DFT results

r2SCAN+U predicts that monoclinic FeTaO4 in P2/c (remark: without LO-TO splitting) has an ω_max(Γ) of 823 cm^-1.
r2SCAN+rVV10 gives rhombohedral MgHgSeS in R3m (remark: without LO-TO splitting) an ω_max(Γ) of 318 cm^-1.
r2SCAN+rVV10 predicts that CsK2Ag3Bi2 in R-3m (remark: without LO-TO splitting) has an ω_max(Γ) of 179 cm^-1.
r2SCAN+U gives tetragonal CrF3 in P4/mbm (remark: without LO-TO splitting) an ω_max(Γ) of 658 cm^-1.
Experiment gives CaF2 (fluorite, Fm-3m) a highest zone-centre phonon of 320 cm⁻¹ (Raman spectroscopy). r2SCAN predicts that orthorhombic CaF2 (remark: without LO-TO splitting) has an ω_max(Γ) of 426 cm^-1.
r2SCAN predicts that parakeldyshite (Na2ZrSi2O7) (remark: without LO-TO splitting) has an ω_max(Γ) of 1087 cm^-1.
r2SCAN+rVV10 gives monoclinic GaSbTe3 in P21/m (remark: without LO-TO splitting) an ω_max(Γ) of 232 cm^-1.
When BaReH9 (P63/mmc) is measured, the highest zone-centre phonon is 1991 cm⁻¹ (powder, Raman spectroscopy). r2SCAN predicts that hexagonal BaReH9 in P63/mmc (remark: without LO-TO splitting) has an ω_max(Γ) of 2130 cm^-1.
r2SCAN gives RbIn3Cr2O8(OH)6 in R-3m (remark: without LO-TO splitting) an ω_max(Γ) of 3623 cm^-1.
r2SCAN gives tetragonal Rb2PdF4 in P4/mmm (remark: without LO-TO splitting) an ω_max(Γ) of 516 cm^-1.
r2SCAN gives tetragonal Ba2Cu2TeSF2 in P4mm (remark: has imaginary modes; without LO-TO splitting) an ω_max(Γ) of 279 cm^-1.
r2SCAN+rVV10 predicts that tetragonal Ca5TeSe4 in I4/m (remark: without LO-TO splitting) has an ω_max(Γ) of 240 cm^-1.